{"compound": "Fe3Ge", "space_group": "Fm-3m", "system": "+1.2% uniaxial strain along [111]", "expt.": "Fe3Ge (Fm-3m): a = 5.77 Å (nanostructure, HAADF-STEM)", "method": "r2SCAN", "a-axis lattice constant [Å]": 5.763, "D_calc [g/cm3]": 8.335, "mean distance to the closest neighbouring atom [Å]": 2.487, "smallest first-neighbour distance of iron [Å]": 2.486, "largest Fe–ligand distance in the first coordination shell [Å]": 2.523, "avg. transverse strain εT [%]": -0.315}